First-principles data

Cd2ZnPd3Y3 in Amm2, no. 38 was studied in DFT-PBEsol, where its volume equals 20 Å³/atom.

Experiment gives Mn2Hf (P63/mmc) a volume of 14.79 Å³/atom (diffraction). Within DFT-r2SCAN, Mn2Hf in P6_3/mmc, no. 194 (remark: doubtful) is found to have a volume of 14 Å³/atom.

NiK4O4 in C2/m, no. 12 was studied in DFT-PBEsol, where its volume equals 17 Å³/atom.

Within r²SCAN+D3(BJ), Nb4Ti5 in Fmmm, no. 69 is found to have a volume of 17 Å³/atom.